Within HISS+SOC, the (110) face of Sr2V2O7 (strontium pyrovanadate) (C2/m) (thickness t = 11.8 Å) is found to have a calculated electronic band gap of 5.88 eV. In the lab, bulk Sr2V2O7 (P-1) shows a band gap of 2.97 eV (powder, UV-visible absorption edge).
Pt-site Pb (PbPt) (next to 4 Co, 4 Ni and 4 Pt) in CoPt2Ni2 (I4mm) (1/10 substitution) was studied in PBEsol, where its ΔE_sub equals 1.10 eV.
a SmSF(100) slab (P4/nmm) (thickness t = 3.9 Å) was studied in HISS, where its maximum site-projected spin moment equals 4.935 μB.
Within HISS, a film, in (110) orientation, of Y4AgAl3 (about 10 Å thick, with cadmium in place of the outermost aluminum) is found to have a work function φ of 3.61 eV.
Within HSE06, the (100) surface of RbMgSb (P4/nmm) (17.0 Å film) is found to have a nearest-neighbor distance averaged over all atoms of 3.139 Å, a distance between the top and bottom atomic planes of the slab of 14.99 Å and a minimum nearest-neighbour distance of 2.767 Å.
A neutral Zr interstitial in HfZr3Se8 (R-3m) (24-atom cell) was studied in r2SCAN+D3(BJ), where its largest host-atom relaxation distance equals 0.108 Å.
Within LDA, a (0001) film of Mg4PdAu2 (about 15 Å thick (on the ordered crystal's own axes)) is found to have a calculated electronic band gap of 0.00 eV.
a Sc3Au2Cu(110) slab (P4/mmm) (thickness t = 4.7 Å) was studied in HSE12s, where its work function φ equals 3.76 eV.